{"formula": "WTaRu6", "sg": "P-6m2", "xc": "HSEsol", "theoretical bandgap energy [eV]": 0.00}
{"formula": "RbK₂F₃", "sg": "Immm, No. 71", "xc": "HSE06 hybrid DFT", "theoretical bandgap energy [eV]": 7.14}
{"formula": "Al₂In₂AsBi₃", "sg": "Pmm2, No. 25", "xc": "HISS", "theoretical bandgap energy [eV]": 0.00}
{"formula": "BaTeS₂", "sg": "P4mm, No. 99", "xc": "HSE06 hybrid DFT", "theoretical bandgap energy [eV]": 0.00}
{"formula": "NaCdAs", "sg": "P6̄m2, No. 187", "xc": "mBEEF", "theoretical bandgap energy [eV]": 0.00}
{"formula": "Zr2N2Se", "sg": "P63/mmc", "case": "+1% biaxial strain in the (0001) plane, other dimensions held", "xc": "HSE06 hybrid DFT", "theoretical bandgap energy [eV]": 1.15}
{"formula": "Y₆SbAs₃Se₂", "sg": "C2, No. 5", "xc": "HSE06 hybrid DFT", "theoretical bandgap energy [eV]": 0.00}
{"formula": "In₃GaSe₂S₂", "sg": "R3m, No. 160", "case": "biaxially strained by -1% in the (0001) plane", "xc": "PBEsol+D3", "theoretical bandgap energy [eV]": 0.67}
{"formula": "Ru₂CuAl", "sg": "P4mm, No. 99", "xc": "HISS", "theoretical bandgap energy [eV]": 0.00}
{"formula": "Cs₂Al₂As₂S", "sg": "C2/m, No. 12", "case": "under an applied pressure of 2 GPa", "xc": "DFT (PBEsol)", "theoretical bandgap energy [eV]": 1.52}
{"formula": "TiV₂", "sg": "Fd3̄m, No. 227", "xc": "DFT-LDA", "theoretical bandgap energy [eV]": 0.00}
{"formula": "InGaAlBAs₄", "sg": "I4̄, No. 82", "xc": "PBE0", "theoretical bandgap energy [eV]": 2.25}
{"formula": "CsMg₄PAs₂", "sg": "P4/mmm, No. 123", "case": "(100)-plane biaxial strain: +2%, cell clamped out of plane", "xc": "DFT (PBEsol)", "theoretical bandgap energy [eV]": 1.26}
{"formula": "SiSn", "sg": "P6̄m2, No. 187", "case": "biaxially strained by +1.6% in the (0001) plane", "xc": "DFT (PBEsol)", "theoretical bandgap energy [eV]": 0.00}
{"formula": "Ba₂SrCaS₄", "sg": "P2/m, No. 10", "case": "[100] axis strained uniaxially by +0.75%", "xc": "HSE06 hybrid DFT", "theoretical bandgap energy [eV]": 3.11}
{"formula": "Cs₂AcLaSe₄", "sg": "P2/m, No. 10", "xc": "HSE06 hybrid DFT", "theoretical bandgap energy [eV]": 3.06}
{"formula": "Zr₂SnAsTe₂", "sg": "P4̄m2, No. 115", "xc": "HSE06+D3(BJ)", "theoretical bandgap energy [eV]": 0.00}
{"formula": "Sc₄SbGaN₂", "sg": "P6̄m2, No. 187", "xc": "HSE06 hybrid DFT", "theoretical bandgap energy [eV]": 0.00}
{"formula": "Cs₂Na₂SeTe", "sg": "P4mm, No. 99", "xc": "DFT (PBEsol)", "theoretical bandgap energy [eV]": 2.00}
{"formula": "SrNiRuSiGe", "sg": "C222₁, No. 20", "xc": "HSE06 hybrid DFT", "theoretical bandgap energy [eV]": 0.00}
{"formula": "Ge₃Si₂", "sg": "R3̄m, No. 166", "case": "biaxially strained by +4.5% in the (0001) plane", "xc": "CAM-B3LYP", "theoretical bandgap energy [eV]": 2.69, "experiment": "Si0.4Ge0.6 (alloy, amorphous): optical gap = 1.53 eV (film, hydrogenated (about 10 at.% H), E04 gap (absorption 10^4 cm-1), photothermal deflection spectroscopy)"}
{"formula": "fergusonite LuNbO4", "sg": "C2/c", "case": "+2.4% uniaxial strain along [100]", "xc": "DFT (PBEsol)", "theoretical bandgap energy [eV]": 3.68}
{"formula": "Fr₂NaInF₆", "sg": "Fm3̄m, No. 225", "xc": "r2SCAN meta-GGA", "theoretical bandgap energy [eV]": 6.08}
{"formula": "Nb₂TiSiC₄", "sg": "P3m1, No. 156", "case": "[112̄0] axis strained uniaxially by +1.6%", "xc": "HSE06 hybrid DFT", "theoretical bandgap energy [eV]": 0.00}
{"formula": "Hg₃ZnSeTe₃", "sg": "Cm, No. 8", "xc": "HSE06 hybrid DFT", "theoretical bandgap energy [eV]": 0.20}
{"formula": "HfZrVN₃", "sg": "P3m1, No. 156", "case": "in the HfZrTiN₃ lattice", "xc": "HSEsol", "theoretical bandgap energy [eV]": 0.00}
{"formula": "zirconium sulfocarbide MAX phase", "sg": "P6₃/mmc, No. 194", "case": "(101̄0)-plane biaxial strain: +3%, cell clamped out of plane", "xc": "HSE06 hybrid DFT", "theoretical bandgap energy [eV]": 0.00, "experiment": "unstrained Zr2CS (211 MAX phase, hexagonal, P63/mmc): band gap = 0 eV (metallic, no gap)"}
{"formula": "NbAu3", "sg": "P4/nmm", "case": "on the lattice of VAu3", "xc": "HSE06 hybrid DFT", "theoretical bandgap energy [eV]": 0.00}
{"formula": "Ca4Mn4Sn3Ge", "sg": "I4mm", "case": "on the lattice of Sr4Mn4Sn3Ge", "xc": "r2SCAN meta-GGA", "theoretical bandgap energy [eV]": 0.00}
{"formula": "B₂PN", "sg": "Amm2, No. 38", "xc": "r2SCANh", "theoretical bandgap energy [eV]": 1.09}
{"formula": "CaBiSe₃", "sg": "C2/m, No. 12", "case": "in the BaBiSe₃ lattice", "xc": "GLLB-SC", "theoretical bandgap energy [eV]": 2.07}
{"formula": "CdZn₃SeTe₃", "sg": "Amm2, No. 38", "case": "biaxially strained by -0.5% in the (010) plane", "xc": "HSE06 hybrid DFT", "theoretical bandgap energy [eV]": 1.84}